cubic ThGeO4 (space group F-43m), without spin polarization
functional: DFT-r2SCAN
volume per atom: 30.7 A^3/atom
experiment: ThGeO4 (I41/amd): volume = 14.24 Å³/atom (diffraction)